Computed values

r2SCAN+rVV10 run on TiZrS2Se2 (P-3m1, trigonal) finished: energy of formation = -1.53 eV per atom
MACE-MPA-0+D3(BJ) (machine-learned potential) run on InSbS3 (P3m1, trigonal) finished: energy of formation = -0.51 eV per atom
MS2 run on Hf2GeSiO8 (I-4) (remark: doubtful: it includes the strain energy of another functional's geometry) finished: energy of formation = -3.05 eV per atom
DFT (r2SCAN) run on Sn7Se6Te (C2/m, monoclinic) finished: energy of formation = -0.38 eV per atom
MACE-MPA-0 (machine-learned potential) run on LiAlO2 (R3m, rhombohedral) finished: energy of formation = -2.61 eV per atom [observed: LiAlO2 (P41212): formation enthalpy -1190 kJ/mol (298 K, Kubaschewski's thermochemical tables)]
BLYP run on NiPd2In3 (P3m1, trigonal) (remark: doubtful: it includes the strain energy of another functional's geometry) finished: energy of formation = 0.08 eV per atom
PET-OMat-S (machine-learned potential) run on PbHgSe2 (P4/mmm, tetragonal) finished: energy of formation = -0.27 eV per atom
MACE-MPA-0 (machine-learned potential) run on FePdNi2N (P4/mmm) finished: energy of formation = -0.08 eV per atom
DFT (LDA) run on Ge3Cl4Br2 (P-3m1, trigonal) (remark: doubtful: it includes the strain energy of another functional's geometry) finished: energy of formation = -0.91 eV per atom
SCAN run on CsKS (Pnma, orthorhombic) finished: energy of formation = -1.28 eV per atom
rMS-RPBEl run on Fe3IrSi4 (R3, rhombohedral) (remark: doubtful: it includes the strain energy of another functional's geometry) finished: energy of formation = -0.49 eV per atom
DFT (r2SCAN) run on La4PtCu2Pd (Pmm2, orthorhombic) finished: energy of formation = -0.61 eV per atom
PET-OMat-S (machine-learned potential) run on Mg2Sc2Mn (I4/mmm, tetragonal) finished: energy of formation = -0.04 eV per atom
DFT (LDA) run on Nb2RhCu3Al2 (P3m1, trigonal) (remark: doubtful: it includes the strain energy of another functional's geometry) finished: energy of formation = -0.24 eV per atom
DFT (r2SCAN) run on TaWNi12Ga2 (I4/mmm, tetragonal) finished: energy of formation = -0.26 eV per atom
DFT (PBEsol) run on BaPd5 (F-43m, cubic) finished: energy of formation = -0.15 eV per atom
DFT (r2SCAN) run on Ti5Si (Cmmm, orthorhombic) finished: energy of formation = -0.28 eV per atom
SevenNet-l3i5 (machine-learned potential) run on Hf2Ni2Au (P4/mbm, tetragonal) finished: energy of formation = -0.61 eV per atom
PET-OMat-S (machine-learned potential) run on La3YAu4Si4 (C2/m, monoclinic) finished: energy of formation = -0.85 eV per atom
SCAN run on PdAuAg2Ga6 (P2, monoclinic) (remark: doubtful: it includes the strain energy of another functional's geometry) finished: energy of formation = -0.13 eV per atom
DFT (PBEsol) run on HfSiGe2O8 (C2/m, monoclinic) finished: energy of formation = -2.44 eV per atom
LAK run on C6H18B3Cl6N3Si3 (R3c) (remark: doubtful: it includes the strain energy of another functional's geometry) finished: energy of formation = -0.68 eV per atom
DFT (r2SCAN) run on NiAs-type NbS (P63/mmc), started as NiAs type finished: energy of formation = -1.08 eV per atom
PET-OMAD-S+D3(BJ) (machine-learned potential) run on Lu2S3 (Pnma, orthorhombic) finished: energy of formation = -2.02 eV per atom
TM run on Cu8Al3 (C2/m, monoclinic) (remark: doubtful: it includes the strain energy of another functional's geometry) finished: energy of formation = -0.19 eV per atom
PET-OMAD-S (machine-learned potential) run on ScInS2 (P63/mmc, hexagonal) finished: energy of formation = -1.36 eV per atom
PET-MAD-S 1.6 (machine-learned potential) run on Nb4W2Si3Ge (Imma, orthorhombic) finished: energy of formation = -0.45 eV per atom
DFT (r2SCAN) run on AuBiCo6In4 (P3m1) finished: energy of formation = 0.22 eV per atom
DFT (r2SCAN) run on SrMgZn2Ga2 (P-3m1, trigonal) finished: energy of formation = -0.34 eV per atom
optPBE-vdW run on BeSnGe2As4 (I-42m) finished: energy of formation = 0.03 eV per atom
hybrid DFT (HSE06) run on B2 ScSb (remark: doubtful: it includes the strain energy of another functional's geometry) finished: energy of formation = -0.68 eV per atom [observed: ScSb (Fm-3m): formation enthalpy -224 kJ/mol (298 K, direct synthesis calorimetry)]
r2SCAN+D3(BJ) run on ZrS2I2 (P-1, triclinic) finished: energy of formation = -1.31 eV per atom